- TiTa (Pmmn): DFT-PBE mean density of states in a window of roughly ±0.2 eV centred on E_F 1.080 states/eV per atom
- cubic strontium ferrate(IV), non-spin-polarized: DFT-PBEsol calculated energy gap 0.0 eV; vs experimental value: SrFeO3 (Pm-3m): band gap = 0.0 eV (film, ellipsometry)